Compound & Symmetry & Case & Theory & Remark & Result & expt. \\
\hline
tetragonal O2 Pb1 Se1 Zr1 & P4/mmm & 15 GPa & DFT-PBEsol & doubtful: the cell may not be fully relaxed & hole effective mass m$_{h}$* harmonically averaged over directions 0.152 mₑ & - \\
Pb2SSe & P4/nmm & +2.25% shear strain between [100] and [001] & rVV10 & - & E$_{strained}$ − E$_{unstrained}$ 0.818 meV/atom; shearing stress 0.399 GPa & - \\
monoclinic Al1 Br2 Cl2 Cu1 & Cm & uniaxial strain ε = -2% along [010] & DFT (LDA) & - & calculated electronic band gap 1.45 eV & unstrained Al1 Br2 Cl2 Cu1 (alloy, P-42c): optical gap 4.39 eV (diffuse reflectance onset) \\
CoAg2Al & P3m1 & +0.75% uniaxial strain along [11-20] & EAM (force field) & - & average volume per atom 15.6 Å^3/atom & - \\
trigonal S1 Se1 Zn2 & P3m1 & - & HSE06+D3(BJ) & - & calculated smallest direct gap 2.744 eV & - \\
monoclinic Ge3 Se4 Sn1 & C2/m & - & DFT-r2SCAN & - & heat of formation -0.20 eV atom⁻¹ & - \\
tetragonal Gd5 Sn1 Zn2 & I4/mcm & - & PBE+U & - & cell parameter a 8.234 Å; c 12.97 Å & - \\
tetragonal Nb1 O8 Rb3 & I-42m & in the unit cell of K$_{3}$NbO$_{8}$ & DFT-PBEsol & - & calculated smallest direct gap 3.108 eV & - \\